{"formula": "CsBrF6", "sg": "R-3m", "case": "+1.5% uniaxial strain along [0001]", "xc": "PET-MAD-S 1.6+D3(BJ) (machine-learned potential)", "cell volume per atom [Å3/atom]": 18.1, "experiment": "unstrained CsBrF6 (R-3): volume 17.48 Å³/atom (diffraction)"}
{"formula": "tetragonal Ge1 Pt1 Si1", "sg": "No. 129", "xc": "r2SCAN", "cell volume per atom [Å3/atom]": 17.0}